First-principles data

crystal	symmetry	system	measured	functional	result
intermetallic Co3Pd	P63/mmc, #194	-	-	DFT (r2SCAN)	shear modulus G 79 GPa; elastic modulus (E) 210 GPa
potassium oxide (K2O)	Pnma, #62	-	-	DFT (PBEsol)	shear modulus G 13 GPa; elastic modulus (E) 33 GPa
BaSiBi	P1, #1	-	-	DFT (r2SCAN)	volume per atom 37.8 Å^3/atom
Ti9V2Co2NiC11	P4/mmm, #123	double counting: fixed, bands: pbesol, kelvin: 600	-	PBEsol+DMFT at 600 K with a fixed double counting	magnetic-ion contribution to the states at the poorer edge of the DMFT gap (0 if there is no gap or a wide band sets it) 0.00 %
iron cobalt arsenide (FeCoAs2)	P21/m, #11	-	-	DFT (r2SCAN)	density 8.16 g/cm³; E_hull (compound itself excluded from the hull) 100 meV/atom; cohesion energy 3.92 eV atom⁻¹; electronic density of states at the Fermi level N(E_F) 0.40 per eV per atom
scandium vanadium oxide (ScVO4)	P21212, #18	-	ScVO4 (I41/amd): optical gap = 3.49 eV (77 K, lowest band of the luminescence excitation spectrum)	hybrid DFT (HSE06)	computed electronic band gap 4.23 eV
strontium nickel oxide (Sr4NiO5)	P-3m1, #164	-	-	r2SCAN+U	magnetic moment per atom 0.00 μ_B/atom
cobalt tin germanide (Co2Sn2Ge)	Fmmm, #69	-	-	DFT (r2SCAN)	E_form 0.05 eV atom⁻¹
Mn5SiB2	I4/mcm	-	saturation moment per atom = 0.7662 μB (polycrystal, 5 K, SQUID magnetometry)	DFT (r2SCAN)	magnetic moment per atom 1.21 μ_B/atom
nickel germanide (NiGe4)	I4/mmm, #139	-	-	DFT (r2SCAN)	volume per atom 17.6 Å^3/atom
YSnON	R3m, #160	-	-	hybrid DFT (HSE06)	computed electronic band gap 2.33 eV
cadmium aluminum antimonide (CdAl3Sb5)	P2221, #17	-	-	r2SCAN+rVV10	magnetic moment per atom 0.00 μ_B/atom
intermetallic ScRuGa2	Fm-3m, #225	-	-	DFT (r2SCAN)	density 7.76 g/cm³; cohesion energy 4.56 eV atom⁻¹; electronic density of states at the Fermi level N(E_F) 0.412 per eV per atom
hafnium platinum carbide (Hf3PtC2)	C2/m, #12	(010) surface	-	DFT (r2SCAN)	surface energy σ 1.87 J m-2
LiClO4	Pnma, #62	-	-	diffusion Monte Carlo on cohesion (with LDA's fixed nodes)	atomisation energy per atom calculated with diffusion QMC 2.86 eV atom⁻¹
BiSeO2	P-1, #2	-	-	r2SCAN+rVV10	computed direct band gap 1.47 eV